Computed values

RbNa2Au3Bi2 (R-3m, #166) / SOGGA11 / bulk modulus 22 GPa
Ag2Te2S (C2/m, #12) / r2SCAN meta-GGA / bulk modulus 47 GPa
Ba4Ru3O10 (Cmce) / DFT (PBEsol) (remark: doubtful) / bulk modulus 113 GPa [experiment: bulk modulus 113.3 GPa (X-ray diffraction to 5.4 GPa)]
V3Fe4Ga (Pmmm, #47) / DFT (PBEsol) / bulk modulus 242 GPa
Zr3Co8In (P3m1, #156) / DFT (PBEsol) / bulk modulus 188 GPa
KAgO2 (Cmcm, #63) / DFT (PBEsol) / bulk modulus 33 GPa
Zr2Ti2VN5 (I4mm) / PET-OMat-S (machine-learned potential) / bulk modulus 245 GPa
CoCuAl (P3m1, #156) / DFT (PBEsol) / bulk modulus 151 GPa
Cs2IrClBr5 (I4mm) / DFT (PBEsol) / bulk modulus 12 GPa
AgCu3Al2 (P3m1) / EAM (force field) / bulk modulus 109 GPa
Mg2SnGeN4 (Pc) / PET-OMAD-S (machine-learned potential) / bulk modulus 138 GPa
Zr5TiZn6 (Cmmm, #65) / DFT (PBEsol) / bulk modulus 119 GPa
MgLuNO (P4/mmm) / r2SCAN meta-GGA / bulk modulus 171 GPa
CaIrInGa2Al (Pmma) / SevenNet-l3i5 (machine-learned potential) / bulk modulus 73 GPa
Lu2Pt10AsP (I4/mmm) / PET-MAD-S 1.6 (machine-learned potential) / bulk modulus 172 GPa
CsGaBiH (P3m1) / DFT-LDA / bulk modulus 28 GPa
Al2B2P3As (P3m1, #156) / DFT (PBEsol) / bulk modulus 102 GPa
CsRbAg6Se4 (Cm) / PET-OMat-S (machine-learned potential) / bulk modulus 26 GPa
La2AsSe (I41/amd, #141) / DFT (PBEsol) / bulk modulus 75 GPa
ordered Hf0.8Zr0.2C (I4/mmm, #139) / DFT (PBEsol) / bulk modulus 247 GPa
IrAgAuZn6 (Cm) / SevenNet-l3i5 (machine-learned potential) / bulk modulus 116 GPa
Ga3FeN4 (P-43m, #215) / MACE-MPA-0 (machine-learned potential) (remark: not the ground state) / bulk modulus 144 GPa
Sc5Ti3N8 (R-3m, #166) / HISS / bulk modulus 263 GPa
TaAuAl (P4/nmm, #129) / DFT (PBEsol) / bulk modulus 154 GPa
MnNi4Si6 (I-42m, #121) / MACE-MPA-0 (machine-learned potential) / bulk modulus 137 GPa
ordered Sn0.25Si0.5Ge0.25Se2 (C2, #5) / DFT (PBEsol) / bulk modulus 19 GPa
HfNb3In2 (P1) / r2SCAN meta-GGA / bulk modulus 137 GPa
Zn3HgS2Se2 (C2) / MACE-MPA-0 (machine-learned potential) / bulk modulus 57 GPa
Rb3Ag3As2 (R-3m, #166) / r2SCAN meta-GGA / bulk modulus 24 GPa
La2YLuO6 (R3, #146) / DFT (PBEsol) / bulk modulus 127 GPa
PbCdSn2Te4 (Pmmm) / PET-OMat-S (machine-learned potential) / bulk modulus 42 GPa
Cd2ZnO3 (Imm2, #44) / DFT-LDA / bulk modulus 133 GPa